At the PET-OMat-S (machine-learned potential) level, hexagonal CoGeMn [No. 194] (+1.6% isotropic strain within the (101̄0) plane) shows a lowest optical phonon at the zone centre (negative if imaginary) of 87.24 cm⁻¹.

At the HSE level, In2S3 [Fddd] shows a computed band gap of 1.87 eV. Experiment gives In2S3 (I41/amd) a band gap of 2.12 eV (powder, optical characterisation).

At the GGA-PBEsol level, scheelite-type barium molybdate (remark: without LO-TO splitting) shows a highest zone-center phonon frequency of 892 cm⁻¹. Experimentally, it has a highest zone-centre phonon of 892 cm⁻¹ (spontaneous Raman).

At the BEEF-vdW level, trigonal CFeSe₂Ta [No. 156] shows a lowest optical phonon at the zone centre (negative if imaginary) of 99.73 cm⁻¹.

According to r²SCAN+SOC, monoclinic N₂S₂Sr₅ [No. 12] has a hole mass (harmonic mean over directions) of 2.306 m_e.

According to r²SCAN, trigonal Lu₂N₃Zr [No. 164] (in the unit cell of Y₂ZrN₃) has a resistivity times mean free path, ρλ (along c) of 41.06 10⁻¹⁶ Ω m².

At the GGA-PBEsol level, tetragonal As₂HgSn [No. 122] shows a formation energy of 0.00 eV per atom.

At the GGA-PBEsol level, tetragonal indium [No. 139] shows a resistivity times mean free path, ρλ (in the basal plane) of 7.354 10⁻¹⁶ Ω m² and a resistivity times mean free path, ρλ (along c) of 7.217 10⁻¹⁶ Ω m².

According to HSE, cubic Cu₄InSn [No. 216] (in the unit cell of InNbCu₄) has a computed band gap of 0.00 eV.

According to GGA-PBEsol, magnesium metagermanate ilmenite has a bulk modulus of 178 GPa. When it is measured, the bulk modulus is 187 GPa (ilmenite structure, isothermal, pressure derivative assumed 4, static compression).

According to optPBE-vdW, orthorhombic AuInSn [No. 46] has a formation energy of -0.10 eV per atom.

At the r²SCAN+D3(BJ) level, trigonal IKO₆Pt [No. 149] (remark: doubtful) shows a hole mass (harmonic mean over directions) of 8.493 m_e.